At the r2SCAN level, Cd2OS [#62] shows a theoretical smallest direct gap of 0.549 eV.
According to AM05, B3P2Sb [P3m1] (+1.5% biaxial strain in the (0001) plane, other dimensions held) has a theoretical smallest direct gap of 1.398 eV.
According to GW (G₀W₀@PBE), ScZnRhO4 [#74] (+1.5% biaxial strain in the (100) plane) has a theoretical smallest direct gap of 1.749 eV.
At the optB88-vdW level, Y2Si2O7 [C2/m] (on the lattice of Sc2Si2O7) shows a theoretical smallest direct gap of 5.281 eV.
According to evGW0@r2SCAN, InAlS2 [#8] has a theoretical smallest direct gap of 2.065 eV.
At the HSE06 level, PbO [Pnma] (at 3 GPa) shows a theoretical smallest direct gap of 2.511 eV. In experiments on PbO (P4/nmm) at ambient pressure, the smallest direct gap is 2.84 eV (300 K, optical absorption).
At the LMBJ level, CsRbTe2 [#26] (+2% biaxial strain in the (001) plane, other dimensions held) shows a theoretical smallest direct gap of 1.750 eV.
At the DD-r2SCANH level, CaAgRhH6 [F-43m] shows a theoretical smallest direct gap of 5.172 eV.
At the HSE06 level, LaWN3 [P21/m] shows a theoretical smallest direct gap of 2.708 eV. Experiment gives LaWN3 (R3c) a smallest direct gap of 2.2 eV (powder).
According to r2SCAN0, Mg2Si [Fm-3m] (+3% biaxial strain in the (110) plane) has a theoretical smallest direct gap of 2.951 eV. Measurements on unstrained Mg2Si (antifluorite, Fm-3m) find a smallest direct gap of 2.27 eV (E0 transition at k = 0, tentative assignment, electroreflectance).
At the TASK level, KNa2ZnH5 [#71] (-1.5% biaxial strain in the (001) plane, other dimensions held) shows a theoretical smallest direct gap of 3.624 eV.
At the r2SCAN+rVV10 level, AgAuS [#11] (-2% biaxial strain in the (100) plane) shows a theoretical smallest direct gap of 0.474 eV.
At the HSE06 level, ScAlN2 [#115] (-2% biaxial strain in the (001) plane) shows a theoretical smallest direct gap of 4.296 eV.
At the LAK level, beta-Al2TiO5 [Cmcm] shows a theoretical smallest direct gap of 3.899 eV.
At the vdW-DF-cx level, LiKAl2S4 [I-4] shows a theoretical smallest direct gap of 3.395 eV.
According to evGW0@r2SCAN, Mg3Ga2O6 [#160] has a theoretical smallest direct gap of 4.913 eV.